r2SCAN meta-GGA gives V2Co2GaSb (I-42d, no. 122) (for T = 600 K) a percentage ratio of third-order to harmonic forces under classical thermal sampling of 19, a % of heat-carrying phonon scattering from 4ph processes of 6 and a tunnelling contribution as a percentage of thermal conductivity of 5.
r2SCAN meta-GGA gives CuAl3As2Se2 (P-4m2, no. 115) a vibrational frequency with the highest IR intensity of 354 cm^-1, a highest infrared intensity among the vibrational modes of 1134 km/mol, a total infrared intensity of 2306 km/mol and a highest polar LO phonon frequency of 405 cm^-1.
r2SCAN meta-GGA predicts that Li2Cr2O7·2H2O (C2/c, no. 15) has a highest polar LO phonon frequency of 3572 cm^-1.
Experiment gives NH3 (P213) a refractive index of 1.438 (film, at 670 nm, 95 K, two-angle laser interferometry). r2SCAN and r2SCAN+rVV10 predicts that ammonia (P213, no. 198) has a high-frequency dielectric constant ε_∞ of 2.29, a vibrational part of the static dielectric constant of 1.11, a refractive index (RI) of 1.51, an optical birefringence of 0.000, an optical reflectivity at photon energies below E_g of 0.042 and a high-frequency polarizability α_∞ of 2.09 Å³ per formula unit.